Computed values

At the r2SCAN level, Al3RuTh2 (space group P6_3/mmc) shows a B0 of 108 GPa. At the r2SCAN level, Cs5Ge2S6Te (space group P2_1/c) shows an average volume per atom of 37.3 Å3/atom. At the r2SCAN level, Au3LaZn5 (space group Pnma) shows a mass density of 11.04 g/cm3, an energy relative to the most stable decomposition products of 6 meV atom⁻¹, a cohesive energy Ec of 2.86 eV per atom and a density of states at the Fermi energy of 0.24 per eV per atom. At the r2SCAN level, Sr2C3 (space group C2/m) shows a magnetic moment of 0.00 μ_B/atom. According to r2SCAN, Au2GeTa2 (space group P4/n) has an average volume per atom of 17.4 Å3/atom. At the r2SCAN level, NbPt3Si (space group Cmcm) shows a heat of formation of -0.61 eV per atom. According to r2SCAN, Cu2Ge2O5 (space group C2) has a calculated energy band gap of 0.49 eV. According to r²SCAN+rVV10, ZnTi2GeS6 (space group Pna21) has a calculated energy band gap of 0.18 eV. At the HSE06 level, TlFeO(CO3) (space group Pca21) shows a calculated smallest direct gap of 3.28 eV and a mass density of 5.31 g/cm3. At the r2SCAN level, Au2BaS4Sn (space group Pban) shows a magnetic moment of 0.00 μ_B/atom. At the r²SCAN+rVV10 level, As2BiMg3P (space group P3m1) shows a mass density of 4.83 g/cm3, an energy relative to the most stable decomposition products of 41 meV atom⁻¹, a cohesive energy Ec of 3.07 eV per atom and a density of states at the Fermi energy of 0.06 per eV per atom. According to r2SCAN, the (010) surface plane of O4SeTe (space group Ima2) has a surface energy σ of 0.42 J m-2. At the r2SCAN level, CNb8 (space group P2_1/m) shows a mass density of 8.33 g/cm3, an energy relative to the most stable decomposition products of 26 meV atom⁻¹, a cohesive energy Ec of 6.73 eV per atom and a density of states at the Fermi energy of 1.02 per eV per atom. According to r²SCAN+U, BeAl2TiO6 (space group Pnma) has a mass density of 3.91 g/cm3. According to derived from r²SCAN and from the RPA on formation and cohesion (on r²SCAN's orbitals), FePTe (space group P2_1/c) has a formation energy difference (RPA − DFT) of -0.12 eV per atom. At the HSE06 level, BaO6ScYZr (space group R3) shows a calculated smallest direct gap of 5.91 eV. According to r²SCAN+U, C2MnO6Sr (space group P312) has a heat of formation of -2.16 eV per atom. According to HSE06, silver selenite (Ag2SeO3) (space group P2_1/c) has a calculated energy band gap of 3.44 eV. In the lab, it shows a band gap of 3.72 eV (powder, diffuse reflectance). According to a learned potential, on a structure that the potential relaxed and DFT didn't, La4Co3GeC3 (space group Pm-3n) has a MLIP-relaxed volume (no DFT relaxation) of 18.83 Å3/atom, an energy of formation ΔEf from a machine-learned interatomic potential at the geometry optimized with that potential rather than DFT of -0.298 eV per atom and an energy relative to competing phases from a machine-learning potential, on a geometry optimized with the potential but not with DFT of 93 meV atom⁻¹. At the r²SCAN+rVV10 level, GaCl2F (space group C2/m) shows an average volume per atom of 20.6 Å3/atom. According to r2SCAN, Al4FePd3 (space group R3) has an average volume per atom of 14.1 Å3/atom. At the r2SCAN level, the (001) surface plane of Nb2O9V4 (space group P1) shows a surface energy σ of 1.44 J m-2. According to r2SCAN, Co3Ge4MnNi4 (space group P-3m1) has a magnetic moment of 0.00 μ_B/atom. At the r2SCAN level, BaGe2HgO6 (space group P2_1/c) shows a mass density of 5.56 g/cm3, an energy relative to the most stable decomposition products of 81 meV atom⁻¹ and a cohesive energy Ec of 4.54 eV per atom.